First-principles data

Formula	Space group	Theory	Remark	Magnetic moment [μ_B/atom]	experimental value
AuI₃Rb	I4/mmm, no. 139	HSEsol	-	0.00	-
MnSb₃V₂	P6₃/mmc, no. 194	r²SCAN	-	0.00	-
rhenium diboride (ReB₂)	R-3m, no. 166	r²SCAN	-	0.00	-
RuIrZn2	P4/mmm	r²SCAN	-	0.52	-
yavapaiite-type BaMoO₈P₂	-	r²SCAN	-	0.00	-
Pt₄RbSb₂	C2/m, no. 12	r2SCAN+rVV10	-	0.00	-
MnO₂Sr	P3₁21, no. 152	r2SCAN+rVV10	-	0.00	-
Ge₄MnTe₅	Cm, no. 8	r²SCAN	-	0.00	-
ClGdH₂O₂	P4mm, no. 99	r2SCAN+rVV10	-	0.00	-
I₃La₃Os	P2₁/m, no. 11	r2SCAN+rVV10	-	0.00	-
Mg3Au	P63/mmc	PBE	-	0.00	-
pyrochlore lutetium pyrogermanate	-	PBEsol	-	0.00	-
Cd₂CsSe₃	P1, no. 1	r2SCAN+rVV10	-	0.00	-
FLi₇N₂	P6₃mc, no. 186	r²SCAN	-	0.00	-
BiLaMn₂O₆	Imm2, no. 44	PBE	-	0.80	-
lithium iron phosphate (LiFePO₄)	Cmcm, no. 63	PBE+U	-	0.00	LiFePO4 (orthorhombic olivine, Pnma): saturation moment per atom = 0.6286 μB (single crystal, in a saturating field, 5 K, pulsed-field magnetization)
Ag₂AsAuS₄	Pmn2₁, no. 31	r2SCAN+rVV10	-	0.00	-
ordered Rb₀.₅Li₁.₅S	P-3m1, no. 164	r2SCAN+rVV10	-	0.00	-
CuOSY	P4/nmm, no. 129	r2SCANh	-	0.00	-
Eu₂MgPd₂	Immm, no. 71	PBE	-	2.84	-
CoSiO3	C2/c	r2SCAN+U	-	0.00	-
MnSiY	I4/mmm, no. 139	r²SCAN	-	0.00	-
Sc2OsRh	Fm-3m	r²SCAN	-	0.00	-
CCaFe₃	Pm-3m, no. 221	r²SCAN	-	0.00	-
Hf2Nb2BC3	P4/mmm	r²SCAN	-	0.00	-
Gd2CHF	P3m1	r²SCAN	-	0.00	-
Au₄Ho	Pmm2, no. 25	PBE	4f moments left out	0.00	-
BaCoN	Pnma, no. 62	r²SCAN	the magnetic order is undecided	0.59	-
SrMn2O4	P21/m	r2SCAN+U	-	0.00	-
KNaMn2O4	Pmmn	r2SCAN+U+rVV10	-	0.00	-
Na₂O₉Pb₂Si₂	Cmcm, no. 63	r²SCAN	-	0.00	-
Li₂Mg₆N₇Sr₄	P3m1, no. 156	r2SCAN+rVV10	-	0.00	-